First-principles data

hcp gadolinium; LAK; lattice constant a 3.708 Å; lattice constant c 6.008 Å; vs expt.: a = 3.63, c = 5.78 Å (hcp, 298 K)
orthorhombic silicon phosphide; HSE06+D3; lattice constant a 3.479 Å; lattice constant b 20.302 Å; lattice constant c 13.112 Å; vs expt.: a = 3.526, b = 20.563, c = 13.666 Å (single crystal, 293 K, single-crystal X-ray diffraction, on the paper's own axes)
D023 hafnium trialuminide (I4/mmm, no. 139); optB88-vdW; lattice constant a 3.996 Å; lattice constant c 17.204 Å; vs expt.: a = 3.99, c = 17.15 Å (X-ray diffraction)
B2 ScAl (Pm-3m, no. 221); HSEsol; lattice constant a 3.342 Å; vs expt.: a = 3.45 Å (CsCl type, 298 K)
C11b molybdenum disilicide; r2SCAN0; lattice constant a 3.180 Å; lattice constant c 7.770 Å; vs expt.: a = 3.197 Å (tetragonal)
beryllium iodide (I4_1/acd, no. 142); AM05 (remark: it relaxed far from the starting structure); lattice constant a 13.378 Å; lattice constant c 21.126 Å; vs expt.: a = 12.19, c = 21.325 Å (diffraction)
B3 aluminum phosphide; rVV10; lattice constant a 5.520 Å; vs expt.: a = 5.45 Å (300 K)
monoclinic cesium dihydrogen phosphate (P2_1/m, no. 11); revPBE; lattice constant a 5.066 Å; lattice constant b 6.669 Å; lattice constant c 8.331 Å; cell angle β 109.27 degrees; vs expt.: a = 7.912, b = 6.383, c = 4.882 Å (295 K, on the paper's own axes)